DFT results

compound, symmetry, system, measured, theory, remark, energy of formation [eV per atom]
CdNiS2, P3m1, -, -, PET-OMat-S (machine-learned potential), -, -0.32
Na6SiTe, "P-6m2, hexagonal", -, -, PET-OMat-S (machine-learned potential), -, -0.27
Mn2SiGe, "P2_1, monoclinic", -, -, PBE, -, -0.27
NiZn2Pt3, "C2/m, monoclinic", -, -, PBE, -, -0.40
cubic Mg2Ge, -, -, "formation enthalpy = -120 kJ/mol, or -0.4 eV/atom (most negative of the published measurements)", PBEsol+D3(BJ), -, -0.30
Sn2SSe, "Pmc2_1, orthorhombic", -, -, r2SCAN, doubtful: it includes the strain energy of another functional's geometry, -0.47
GeSiO4, C2221, -, -, PBE, -, -2.20
Bi4Sb2Te9, "C2/m, monoclinic", "atomically thin sheet, 1-layer", -, PBE+D3, doubtful: it includes the strain energy of another functional's geometry, -0.12
Sn5Si4Ge, "R3m, rhombohedral", -, -, PET-OMat-S (machine-learned potential), -, 0.20
ThTe3, P21/m, "sheet, 1 layer", -, r2SCAN+D3(BJ), -, -1.09
RuScBiTiO6, "R3, rhombohedral", -, -, PBE, doubtful: it includes the strain energy of another functional's geometry, -1.99
FeAuSe2, "R3m, rhombohedral", -, -, PBE, -, 0.02
Ga2InAl3Sb6, "P1, triclinic", -, -, PET-OMAD-S (machine-learned potential), -, -0.10
Mo4O2Se3Te3, "Pm, monoclinic", -, -, rev-vdW-DF2, -, -0.65
Cr2BrCl5, -, atomically thin sheet, -, PW91, -, -1.23
IrLaP, "I4_1md, tetragonal", -, -, PET-OMat-S (machine-learned potential), -, -1.19
SnCdP2, "R3m, rhombohedral", -, SnCdP2 (I-42d): formation enthalpy = -89.8 kJ/mol, PET-OMAD-S (machine-learned potential), -, -0.02
GaAl3Te4, "I-42m, tetragonal", -, -, r2SCAN, -, -0.12
MoSiC2, "P6_3mc, hexagonal", -, -, r2SCAN, -, 0.22
GaInLi2O4, "P-3m1, trigonal", -, -, MACE-MPA-0 (machine-learned potential), -, -1.79
Pb3BaS2O10, "Cm, monoclinic", -, -, PBEsol, doubtful: it includes the strain energy of another functional's geometry, -1.74
BaAg2S2, P-3m1, -, -, PBE, doubtful: it includes the strain energy of another functional's geometry, -0.86
InScO3, "R-3, rhombohedral", -, -, RPBE, doubtful: it includes the strain energy of another functional's geometry, -2.35
Ga3PSb2, "I-4m2, tetragonal", -, -, PBE, -, -0.18
Mg2RbCsCl6, "P-6m2, hexagonal", -, -, LDA, doubtful: it includes the strain energy of another functional's geometry, -2.13
Ge5C3, "P-43m, cubic", -, -, r2SCAN, -, 0.57
Bi3Se4, "R-3m, rhombohedral", -, "formation enthalpy = -0.3028 eV/atom (powder, 298 K, EMF of concentration cells)", PET-OMat-S (machine-learned potential), doubtful: it includes the strain energy of another functional's geometry, -0.29
HfSTe, "P3m1, trigonal", -, -, SevenNet-l3i5 (machine-learned potential), doubtful: it includes the strain energy of another functional's geometry, -1.19
wurtzite ZnS, P63mc, -, "ZnS (zincblende, F-43m): formation enthalpy = -206 kJ/mol (298.15 K)", PBE, doubtful: it includes the strain energy of another functional's geometry, -0.81
NaKTe, "Pnma, orthorhombic", -, -, PBE, -, -1.01
Al3PbSr2Ge3H3, "R3, rhombohedral", -, -, PBEsol, -, -0.31
ZnMg5Hg2S4Te4, "P1, triclinic", -, -, PBEsol, -, -0.75